Computed values

* Sr<sub>2</sub>ZnN<sub>2</sub> in I4/mmm, P = 10 GPa: GGA-PBEsol average volume per atom 16.7 Å3/atom; vs expt.: Sr2ZnN2 (I4/mmm) at ambient pressure: volume 19.24 Å³/atom (diffraction)
* CaPd<sub>2</sub>P<sub>2</sub> in I4/mmm: r²SCAN average volume per atom 16.7 Å3/atom
* rock-salt CsH in Fm-3m: GGA-PBEsol average volume per atom 30.7 Å3/atom; vs expt.: volume 32.40 Å³/atom (diffraction)
* rock-salt LaSb in Fm-3m: r²SCAN average volume per atom 35.3 Å3/atom; vs expt.: volume 34.35 Å³/atom (diffraction)
* ordered Ta<sub>0.5</sub>Nb<sub>0.5</sub>Mo in P4/mmm: rev-vdW-DF2 average volume per atom 16.6 Å3/atom
* cubic TiC, -1.6% (001) biaxial strain: r²SCAN average volume per atom 9.9 Å3/atom; vs expt.: unstrained TiC (Fm-3m): volume 10.13 Å³/atom (diffraction)
* SrMgSi in P-6m2: GGA-PBEsol average volume per atom 26.9 Å3/atom
* WC-type HfS: GGA-PBE average volume per atom 17.2 Å3/atom